Simulation summary

orthorhombic KAgAlF5 (space group Pmmm, #47) (under +1.12% shear between [001] and [100]) was studied in DFT-PBEsol, where its theoretical band gap equals 3.1 eV.
Within LDA+U, tetragonal Ba2FeNbO6 (space group P4/mmm, #123) (ordered P4/mmm structure with 33% unlike-atom pairs) (remark: not the ground state) is found to have a theoretical band gap of 0.0 eV.
orthorhombic In4PAs2Sb (space group Amm2, #38) was studied in HSE03 (remark: doubtful: the step to a band edge, which was taken from another method's bands, may not hold here), where its theoretical band gap equals 0.0 eV.
Within LAK, tetragonal PdCoGaAl (space group P4mm, #99) is found to have a theoretical band gap of 0.0 eV.
Within DFT-PBEsol, hexagonal SnSb (space group P6/mmm, #191) (under an applied pressure of 1.5 GPa) is found to have a theoretical band gap of 0.0 eV. In experiments on SnSb (phase not stated) at ambient pressure, the band gap is 0 eV (a metal, no gap).
triclinic HfZrCl8 (space group P-1, #2) (-3.6% (100) biaxial strain) was studied in HSE06@PBE, where its theoretical band gap equals 5.1 eV.
HfSi3O8 (space group P2) (-0.75% biaxial strain in the (001) plane) was studied in DFT-PBE, where its theoretical band gap equals 4.7 eV.
Within PBE0, trigonal SnGe4Si (space group P3m1, #156) is found to have a theoretical band gap of 0.0 eV.
trigonal Mg2ZnO3 (space group P-3m1, #164) (-0.75% (0001) biaxial strain) was studied in WC, where its theoretical band gap equals 3.1 eV.
Within GW (G0W0 from LDA), 2H-SiC (space group P63mc, #186) (ε = -3% along [1-100], all other strain components zero) is found to have a theoretical band gap of 2.9 eV. Measurements on unstrained SiC (2H, P63mc) find a band gap of 3.2 eV.
Within DFT (LDA), cubic Al2AsSb (space group F-43m, #216) (-1.5% (001) biaxial strain) is found to have a theoretical band gap of 0.3 eV.
Within DFT-HSE06, beta-Si3N4 (space group P63/m) (+2% uniaxial strain along [0001]) is found to have a theoretical band gap of 5.3 eV. Experiment gives unstrained Si3N4 (amorphous) a band gap of 5.0 eV (approximate value).
Within GW (G0W0 from PBE), orthorhombic GaAlB2N4 (space group Amm2, #38) is found to have a theoretical band gap of 4.4 eV.
Within revPBE, trigonal BaSi2 (space group P-3m1) (-1.5% biaxial strain in the (0001) plane) is found to have a theoretical band gap of 0.0 eV. Experiment gives unstrained BaSi2 (phase not stated) a band gap of 1.3 eV (indirect, approximate).
rhombohedral BaHgO2 (space group R-3m, #166) (+2.4% strain applied along the [1-100] axis) was studied in HSE06@PBE, where its theoretical band gap equals 3.8 eV.
Within HSE06@PBE, Zn6S2Se3Te (space group P3m1) is found to have a theoretical band gap of 1.2 eV.
orthorhombic CoSi (space group Pmmn, #59) was studied in RPBE, where its theoretical band gap equals 0.0 eV.
Ga2InP3 (space group P3m1) (-2.25% biaxial strain in the (0001) plane, other dimensions held) was studied in HSE06@PBE, where its theoretical band gap equals 1.9 eV.
Within GW (G0W0 from PBEsol), trigonal CdHgZnS3 (space group P3m1, #156) is found to have a theoretical band gap of 1.0 eV.
cubic Mg2Sn (under an applied pressure of 6 GPa) was studied in WC, where its theoretical band gap equals 0.0 eV. In the lab, Mg2Sn (Fm-3m) at ambient pressure shows a band gap of 0.34 eV.
Within HSEsol, monoclinic GaAlO3 (space group C2/m) (-1.6% uniaxial strain along [100]) is found to have a theoretical band gap of 5.2 eV. Measurements on GaAlO3 (alloy, R-3c) find a band gap of 6.45 eV (film, XPS energy-loss onset).
Tl2SnCl6 (space group Fm-3m) (-3.6% biaxial strain in the (001) plane, other dimensions held) was studied in DFT (LDA), where its theoretical band gap equals 1.3 eV.
Within PW91, tetragonal PbTiO3 (space group P4mm) (+2.4% biaxial strain in the (001) plane, other dimensions held) is found to have a theoretical band gap of 1.8 eV.
Within DFT (LDA), tetragonal TaMoN (space group P4/nmm, #129) (-0.75% (110) biaxial strain) is found to have a theoretical band gap of 0.0 eV.